First-principles data

Crystal  Symmetry  System  Theory  Remark  E_form [eV per atom]  measured
IrIn3  No. 62  -  r2SCAN+D3(BJ)-ATM  -  -0.27  -
VW2Pd12  No. 87  -  r2SCAN  -  -0.12  -
Ti4Mn2Rh4Au2AlGa3  Fmm2  -  HSE06  -  -0.58  -
Nb5W3  No. 65  -  MACE-MPA-0 (machine-learned potential)  -  -0.04  -
Zr12In2BiSb  No. 202  -  PET-OMAD-S (machine-learned potential)  -  -0.34  -
TiVSn2S8  No. 10  -  HSE06+D3(BJ)  doubtful: it includes the strain energy of another functional's geometry  -0.90  -
Cu2AlGaSeTe3  No. 8  -  PBEsol+D3(BJ)  doubtful: it includes the strain energy of another functional's geometry  -0.21  -
beta-LiSn  -  -  r2SCAN  -  -0.33  LiSn (ζ): formation enthalpy -70.2 kJ/mol
In8PAs7  No. 160  -  PBEsol  -  -0.19  -
In3Ag5  No. 38  -  r2SCAN+SOC  doubtful: it includes the strain energy of another functional's geometry  -0.04  -
LaY2Li2Ag  No. 107  -  BEEF-vdW  -  -0.02  -
AlIn2GaP3Sb  No. 6  -  r2SCAN  -  -0.39  -
BaSrAgCuO4  Pmmm  -  r2SCAN  -  -1.80  -
Mg3HgSSe3  No. 6  -  r2SCAN  doubtful: it includes the strain energy of another functional's geometry  -1.20  -
SnGeO3  P21/c  sheet, 1 layer  rVV10  -  -1.52  -
Cu4TiTe4  No. 121  -  PBEsol  -  -0.27  -
CuIn2Sn2  No. 15  -  r2SCAN  doubtful: it includes the strain energy of another functional's geometry  0.04  -
ScTeSe  Cmcm  -  LDA  doubtful: it includes the strain energy of another functional's geometry  -1.22  -
Sc2PTe2  R-3m  sheet, 1 layer  PET-MAD-S 1.6 (machine-learned potential)  doubtful: it includes the strain energy of another functional's geometry  -1.29  -
zirconium trisulfide  No. 11  -  rev-vdW-DF2  -  -1.42  formation enthalpy -619.8 kJ/mol (powder, assessed value from Chemical Thermodynamics of Zirconium)
CaY2Au2CuIn3  No. 38  -  r2SCAN+SOC  doubtful: it includes the strain energy of another functional's geometry  -0.76  -
Pb8S4Te3Se  -  nanosheet  SevenNet-l3i5 (machine-learned potential)  -  -0.41  -
La2NiTiO6  P21/c  -  HSE06  -  -3.14  -
ScZrZn2  No. 225  -  r2SCAN+SOC  -  -0.34  -